Co$_{3}$Cu (Pmmm, no. 47) by PW91 → net moment 1.23 μB per atom
Cd$_{2}$HgS$_{2}$Se (P3m1, no. 156) by PET-OMat-S (machine-learned potential) → volume 27.7 Å³ per atom
Mg$_{2}$AsI (R3m, no. 160), -1.5% uniaxial strain along [11-20] by HSE06@PBE → calculated smallest direct gap 1.449 eV
AuBi$_{4}$ (Ccce, no. 68), on the lattice of AuSn4 by LDA → density of states within about 0.2 eV of the Fermi level 0.467 states/eV per atom
HfOsSi (P-62m, no. 189), +2.4% uniaxial strain along [11-20] by r2SCAN+SOC (remark: doubtful: the average over energy may be far from the value at the Fermi level itself, and can even change the other way) → density of states within about 0.2 eV of the Fermi level 0.426 states/eV per atom
KYS$_{2}$ (R-3m, no. 166), +1.5% uniaxial strain along [11-20] by PBEsol → volume 25.2 Å³ per atom [observed: unstrained KYS2 (R-3m): volume = 25.54 Å³/atom (293 K, diffraction)]
Ga2B2N3P (Pmm2), at 8 GPa by r2SCAN+D3(BJ) → density of states within about 0.2 eV of the Fermi level 0.159 states/eV per atom
W$_{2}$Te$_{3}$S, ultrathin sheet, -1.5% biaxial strain in its plane by rVV10 (remark: doubtful) → ionization potential 5.15 eV
SnPbGe2 (Pmn21), -2% biaxial strain in the (001) plane by PET-OMat-S (machine-learned potential) → energy relative to the unstrained cell 4.758 meV/atom, mean in-plane stress, positive in tension -1.224 GPa
Sc$_{2}$MnS$_{4}$ (Fd-3m, no. 227) by r²SCAN → net moment 0.71 μB per atom
ZnSiN$_{2}$ (zinc silicon nitride) (R3m, no. 160) by SevenNet-l3i5 (machine-learned potential) → lowest optical phonon at the zone centre (negative if imaginary) 167.4 cm⁻¹
DyNiGa$_{4}$ (Cmcm, no. 63) by PBE → volume 17.2 Å³ per atom
Ba$_{2}$TiNbO$_{6}$ (P4/mmm, no. 123) by MACE-MPA-0 (machine-learned potential) → elastic constant C44 85.17 GPa, Poisson's ratio (Hill average) 0.266, longitudinal speed of sound in a polycrystal 6.679 km/s, transverse speed of sound in a polycrystal 3.771 km/s, elastic Debye temperature 520.7 K
Cd$_{2}$Ta$_{3}$ (P4/mbm, no. 127) by LDA → density of states within about 0.2 eV of the Fermi level 0.830 states/eV per atom
Mn$_{3}$SnC (Pm-3m, no. 221), -2% biaxial strain in the (001) plane by LDA → calculated band gap 0.00 eV [observed: unstrained Mn3SnC (Pm-3m): band gap = 0 eV (a metal, no gap)]
IrPt (Pm-3m, no. 221) by PET-OMat-S (machine-learned potential) → energy of formation 0.37 eV per atom
Si$_{5}$C$_{4}$Sn (R3m, no. 160), at 3 GPa by rev-vdW-DF2 → lattice constant a 3.062 Å, lattice constant c 48.18 Å, density 3.912 g/cm³, mean distance to the nearest neighbour 1.907 Å, shortest distance from Sn to its first shell of neighbours 2.256 Å, longest distance from Sn to its first shell of neighbours 2.256 Å
Sn$_{3}$GeTe$_{8}$ (P2/m, no. 10) by PBE+D3 → density of states within about 0.4 eV of the Fermi level 0.581 states/eV per atom
TaSn$_{4}$S$_{10}$ (P-3m1, no. 164) by rVV10 → density of states within about 0.4 eV of the Fermi level 0.175 states/eV per atom
PdCrO$_{2}$ (C2/m, no. 12), +1.5% uniaxial strain along [010] by LDA → longest distance from Cr to its first shell of neighbours 1.938 Å, mean transverse strain -0.368 %
WNbAl$_{6}$ (P4/mmm, no. 123) by PET-OMat-S (machine-learned potential) → energy of formation -0.28 eV per atom
Mg2CdO3 (C2/m), -1.5% biaxial strain in the (100) plane by PBEsol → longest distance from Cd to its first shell of neighbours 2.366 Å, strain normal to the (100) plane 1.327 %
TiSn$_{2}$S$_{3}$Se$_{3}$ (P3m1, no. 156), -2.4% biaxial strain in the (0001) plane, other dimensions held by r²SCAN → calculated band gap 0.00 eV
Ba$_{2}$AlNbO$_{6}$ (barium aluminum niobate) (P4/mmm, no. 123), on the lattice of Pb2AlNbO6 by MACE-MPA-0 (machine-learned potential) → shear modulus (Hill average) 106.1 GPa, Young's modulus (Hill average) 266.0 GPa, elastic constant C11 332.1 GPa, elastic constant C12 119.3 GPa, elastic constant C13 117.9 GPa, elastic constant C33 257.8 GPa
rock-salt LiBr (Fm-3m), +3.6% shear strain between [001] and [110] by PBE (remark: without LO-TO splitting) → top optical phonon 143 cm⁻¹ [observed: LiBr (Fm-3m): highest zone-centre phonon = 170 cm⁻¹ (film, far-infrared transmission)]
MgNiO$_{2}$ (R-3m, no. 166) by PBE → volume 9.5 Å³ per atom
TiZr$_{2}$SiO$_{8}$ (Cmm2, no. 35) by PBE+U → volume 11.1 Å³ per atom
Sc$_{2}$Bi$_{2}$AsCl (P3m1, no. 156) by r2SCAN+D3(BJ) → energy of formation -0.73 eV per atom
Fe$_{2}$Pt$_{3}$PdNi$_{2}$ (Pmm2, no. 25), -2.4% uniaxial strain along [001], other dimensions held by PBE → net moment 1.13 μB per atom
YMnO$_{3}$ (yttrium manganite) (R3, no. 146) by revPBE (remark: not the ground state) → largest spin moment on one atom 4.107 μB [observed: YMnO3 (hexagonal, P63cm): ordered moment = 2.9 μB (for Mn, 30 K, neutron powder diffraction)]
In$_{2}$GaSb$_{3}$ (Imm2, no. 44), +3.6% uniaxial strain along [100] by PBEsol → lattice constant a 4.684 Å, lattice constant b 13.53 Å, lattice constant c 6.248 Å, density 5.573 g/cm³, mean distance to the nearest neighbour 2.720 Å, shortest distance from Ga to its first shell of neighbours 2.649 Å
LiPS$_{3}$ (C2/m, no. 12) by PBE → volume 22.0 Å³ per atom [observed: volume = 20.67 Å³/atom (diffraction)]